MgZnSiO₄(0 1 0) surface in Pnma, #62
functional: r²SCAN
γ_surf: 1.19 J/m^2

SnIrI₅ in P2₁, #4
functional: r²SCAN
bulk modulus K: 7 GPa

LaCuSb2 in P4/nmm, (111) surface
functional: PBEsol
γ_surf: 0.91 J/m^2

RbInO₂ in I4̄2d, #122
functional: r²SCAN
formation enthalpy: -1.69 eV per atom

GeSe in Cmcm, #63, orbitals: Ge Se
functional: r²SCAN+D4
isolated-layer ionization energy IE (work function if metallic): 4.78 eV
ΔE_vac across an isolated layer: 0.00 eV
calculated bulk-to-monolayer band-gap widening: 0.00 eV
net magnetic moment per unit area of a freestanding monolayer: 0 μB per nm²
energy of exfoliation: 15.3 meV/Å²

Cu2GaAlO4 in C2/c
functional: HSE06
calculated energy gap: 2.96 eV
lab value: CuAl0.5Ga0.5O2 (alloy, R-3m): band gap = 2.84 eV (optical absorption)

thortveitite-type In₂Ge₂O₇(2 0 1̄) surface in C2/m, #12
functional: r²SCAN+rVV10
γ_surf: 1.26 J/m^2

Ba₂ScInSnO₃(1 0 0) surface in P4/nmm, #129
functional: r²SCAN
electron work function: 2.74 eV

Zr₅In₂C₃H₂ in P3m1, #156
functional: r²SCAN
Wulff-shape surface energy Σγ_hkl A_hkl/ΣA_hkl: 1.18 J/m^2
largest {hkl} Wulff area fraction: 51 %
degree of flatness of the equilibrium particle shape: 2.02
elongation of the equilibrium crystal habit: 1
sphericity Ψ of the equilibrium particle shape: 0.78
formation energy ΔE_f for a 5 nm crystallite: -0.657 eV per atom

Mg₃InN in Pm3̄m, #221, hydrogen interstitial (Hᵢ)
functional: r²SCAN
H binding energy (one added atom): -0.28 eV
partial atomic volume of a single added H atom: 0.9 Å^3
change in total magnetic moment of the cell on adding one H atom: 0.00 μ_B

Ga₂MoO₆ in Pbcn, #60
functional: r²SCAN
formation enthalpy: -2.03 eV per atom

NdNiAl in Pnma, (101) surface
functional: the study of adsorption in BEEF-vdW (on RPBE's structures)
BEEF-vdW error estimate for E_ads(N): 0.34 eV

IrPt₃Si₂(2 1 3) surface in I4̄2d, #122
functional: r²SCAN
γ_surf: 2.08 J/m^2

NaBe₄P₃(0 4 1) surface in Cmcm, #63
functional: r²SCAN
γ_surf: 0.53 J/m^2

Hf₁₆Ta₄TlC₁₆Sb₈ in R3m, #160
functional: r²SCAN+rVV10
elongation of the equilibrium crystal habit: 1
degree of flatness of the equilibrium particle shape: 7.81
largest {hkl} Wulff area fraction: 77 %
Wulff-shape surface energy Σγ_hkl A_hkl/ΣA_hkl: 0.45 J/m^2
formation energy ΔE_f for a 5 nm crystallite: -0.727 eV per atom
sphericity Ψ of the equilibrium particle shape: 0.48

GaAl3N4 in P3m1
functional: r²SCAN
formation enthalpy: -1.38 eV per atom